Simulation summary

With PBEsol, we obtain for GaAl3As3Sb [Pmm2] a cell parameter a of 4.104 Å, a lattice constant b of 4.106 Å, a unit cell dimension c of 11.58 Å, a theoretical density of 4.231 g/cm³ and an average nearest-neighbor distance of 2.494 Å. With PBEsol, we obtain for orthorhombic ordered Ta₀.₅Nb₀.₅N [Pmm2, No. 25] (remark: doubtful: it includes the strain energy of another functional's geometry) a formation energy from the elements of -1.34 eV atom⁻¹. With AM05, we obtain for tetragonal Ag₃Co₃Sn₂ [P4mm, No. 99] (remark: doubtful: it includes the strain energy of another functional's geometry) a formation energy from the elements of 0.11 eV atom⁻¹. Calculations on trigonal SiNb₂N₃ [P3̄m1, No. 164] with PBEsol (remark: doubtful: it includes the strain energy of another functional's geometry) yield a formation energy from the elements of -0.91 eV atom⁻¹. Calculations on Pt2PdGe2 [Amm2] (at 2.5 GPa) with PBE yield a cell parameter a of 7.687 Å, a lattice constant b of 3.403 Å, a unit cell dimension c of 12.40 Å, a theoretical density of 13.14 g/cm³, an average nearest-neighbor distance of 2.566 Å and a Pd-site bond length averaged over the 10 nearest neighbours of 2.750 Å. Calculations on trigonal ordered Hg₀.₅Zn₀.₅Se [P3̄m1, No. 164] with rev-vdW-DF2 (remark: doubtful: the gap is so narrow that the bands may be inverted) yield an electron effective mass of 0.06 m₀. With GFN1-xTB (tight binding), we obtain for rhombohedral Ga₃Al₂As₄Sb [R3m, No. 160] (+0.8% biaxial strain in the (0001) plane) a volume of 24.2 Å³ per atom. Calculations on monoclinic Nb₃W₃C₂N₄ [Cm, No. 8] (+1.5% biaxial strain in the (001) plane) with r2SCAN+rVV10 yield a theoretical band gap of 0.00 eV. Calculations on rhombohedral InAlO₃ [R3c, No. 161] (on the lattice of GaAlO3) with r2SCAN (remark: without LO-TO splitting) yield a highest phonon wavenumber at q = 0 (without LO–TO splitting) of 833 cm-1. With PBEsol, we obtain for hexagonal Sc₂AlPAs₂ [P6̄m2, No. 187] (remark: doubtful: the gap is so narrow that the bands may be inverted) an electron effective mass of 0.17 m₀. With PBEsol, we obtain for orthorhombic AgSe [Cccm, No. 66] (remark: doubtful: it includes the strain energy of another functional's geometry) a formation energy from the elements of 0.01 eV atom⁻¹. With LDA, we obtain for tetragonal Pb₂RuHfO₆ [I4/m, No. 87] a net spin moment of 0.19 μB/atom. Calculations on tetragonal ordered Mg₀.₅Zn₀.₅O [P4/mmm, No. 123] (-2.4% uniaxial strain along [110], other dimensions held) with PBEsol yield a theoretical minimum direct band gap of 3.060 eV. Experimentally, Mg0.5Zn0.5O (alloy, P63mc) has a band gap of 4.5 eV (film). Calculations on tetragonal ZnSnO₂ [P4mm, No. 99] with rev-vdW-DF2 yield a cell parameter a of 3.882 Å, a unit cell dimension c of 4.582 Å, a theoretical density of 5.197 g/cm³ and an average nearest-neighbor distance of 2.072 Å. Calculations on rhombohedral Li₂OsFeN₆ [R3̄, No. 148] (at 4 GPa) with r2SCAN+rVV10 yield a net spin moment of 0.03 μB/atom. Calculations on tetragonal GaAlPSb [I4̄m2, No. 119] with PET-OMAD-S (machine-learned potential) yield a volume of 24.2 Å³ per atom. Calculations on B1 ZnO with LDA yield a volume of 9.4 Å³ per atom. Measurements on ZnO (P63mc) find a volume of 11.90 Å³/atom (298 K, diffraction). With PET-MAD-S 1.6+D3(BJ) (machine-learned potential), we obtain for monoclinic Bi₂Sb₂Se₃Te₃ [Cm, No. 8] (-3% biaxial strain in the (001) plane) a ΔE vs. the undeformed cell of 8.451 meV/atom and a mean in-plane stress σ∥ (positive = tensile) of -1.495 GPa. Calculations on a nanosheet of ScSbSeTe₂ with PBE yield a theoretical band gap of 0.81 eV. With GFN1-xTB (tight binding), we obtain for tetragonal ordered W₀.₈₇₅Mo₀.₁₂₅ [P4̄m2, No. 115] (-1.6% uniaxial strain along [001]) a volume of 17.6 Å³ per atom. With SCAN, we obtain for orthorhombic Ni₂InSb [Immm, No. 71] an electronic DOS in a window of about ±0.2 eV centered on the Fermi energy of 0.517 states/eV per atom and a mean carrier speed at the Fermi energy of 4.795 10⁵ m/s. Calculations on monoclinic YAlGa₂N₄ [Cm, No. 8] with PET-OMAD-S (machine-learned potential) yield a frequency of the lowest Γ-point optical mode (negative values denote imaginary frequencies) of 107.2 cm-1. Calculations on rhombohedral Bi₂Te₃ [R3̄m, No. 166] (+1.6% biaxial strain in the (0001) plane, other dimensions held) with r2SCAN+D3(BJ)-ATM+SOC yield a ΔE vs. the undeformed cell of 4.573 meV/atom and a mean in-plane stress σ∥ (positive = tensile) of 1.263 GPa. With HSEsol, we obtain for HgTe [Fm-3m] (on the lattice of SrTe) a theoretical band gap of 0.00 eV. Experimentally, unstrained HgTe (F-43m) has a band gap of 0.0 eV (300 K).